Rh<sub>3</sub>W (P6<sub>3</sub>/mmc)
functional: PBE
formation energy per atom: -0.28 eV atom⁻¹

In2Ga3As5 (R3m), (11-20) surface, 8.2 Å film
functional: PET-MAD-S 1.6 (machine-learned potential)
surface energy γ: 0.58 J m-2

Ti<sub>3</sub>SeS<sub>2</sub> (Cm)
functional: GFN1-xTB (tight binding)
N(E) within ~0.4 eV of E<sub>F</sub>: 2.388 states/eV per atom

GeSiC (C2/m), Ga<sub>Si</sub>, 25% Ga substitution
functional: PBE
lattice parameter along the a axis: 11.62 Å
unit cell dimension b: 3.303 Å
unit-cell parameter c: 5.131 Å

InPd<sub>2</sub>Sr<sub>2</sub> (C2/c)
functional: PBEsol
N(E) within ~0.4 eV of E<sub>F</sub>: 0.472 states/eV per atom

Ga<sub>3</sub>Pt<sub>2</sub>, (0001)-oriented film, thickness ~10 Å, Al replacing the outermost Ga atoms
functional: PBE
work function: 4.03 eV

TiGeSi (C2/c)
functional: vdW-DF2
N(E) within ~0.2 eV of E<sub>F</sub>: 0.366 states/eV per atom

ZrN (P63/mmc), (10-10) surface, 5.5 Å film
functional: PBEsol
N(E) within ~0.2 eV of E<sub>F</sub>: 0.241 states/eV per atom

rock-salt hafnium(III) nitride(110) surface (Fm-3m), film thickness 9.5 Å
functional: PBEsol
calculated bandgap: 0.00 eV
measured: bulk HfN (Fm-3m): band gap 0 eV (a metal, no gap)

AlNbTiC (P-3m1), Mo<sub>Ti</sub>, 1/8 substitution
functional: LAK
N(E) within ~0.4 eV of E<sub>F</sub>: 0.340 states/eV per atom

Al<sub>2</sub>GaP<sub>2</sub>As(010) surface (Imm2), film thickness 9.8 Å
functional: r2SCAN+D3(BJ)
surface energy γ: 1.10 J m-2

rock-salt CsF (Fm-3m), (110) surface, 12.6 Å film
functional: SevenNet-0+D3(BJ) (machine-learned potential)
surface energy γ: 0.38 J m-2